DFT results

Task: estimate the HSE06 result for ZrSn3Te8 (space group P2/m).
Answer: average DOS within approximately ±0.4 eV of the Fermi level 0.563 states/eV per atom

Q: What does SevenNet-0 (machine-learned potential) give for BaSr3Zn2 (space group P4mm)?
A: The E_form is -0.2 eV atom⁻¹.

Q: What does r2SCAN+D3(BJ) give for Hf3SSe5 (space group P3m1)?
A: The CBM effective mass is 0.50 m0.

Q: What does rev-vdW-DF2 give for InGaSSe (space group Cm) (-2.25% biaxial strain in the (001) plane)?
A: The V/N is 24 Å³ per atom.

Experiment gives InTaO4 (P2/c) a volume of 11.98 Å³/atom (diffraction).
Task: estimate the HSE06 result for wolframite InTaO4 (space group P2/c).
Answer: V/N 12 Å³ per atom

Task: estimate the PBEsol result for HgCd3Se3Te (space group P3m1).
Answer: wavenumber of the lowest-lying optical phonon at the Brillouin zone centre (negative if imaginary) 20.04 cm⁻¹

Task: estimate the HSE06 result for CaAl2Cu4 (space group I4/mmm).
Answer: average DOS within approximately ±0.2 eV of the Fermi level 0.249 states/eV per atom

Q: What does r2SCAN+D3(BJ)-ATM give for MoP2 (space group Cmc21)?
A: The average DOS within approximately ±0.2 eV of the Fermi level is 0.159 states/eV per atom.

Task: estimate the PBEsol result for CsRb2InBr3Cl (space group Pm) (+1.6% biaxial strain in the (001) plane) (remark: without LO-TO splitting).
Answer: highest phonon wavenumber at q = 0 (without LO–TO splitting) 131 cm⁻¹

Q: What does WC give for GaAl3P3N (space group Pmm2)?
A: The hole effective mass (harmonic mean over directions) is 0.313 m0.

Q: What does PBEsol give for Ta2AuGa (space group Cmm2)?
A: The E_form is -0.1 eV atom⁻¹.

Q: What does rSCAN give for Cs2KNaOI2 (space group Immm) (-1.2% biaxial strain in the (001) plane)?
A: The theoretical band-gap energy is 2.0 eV.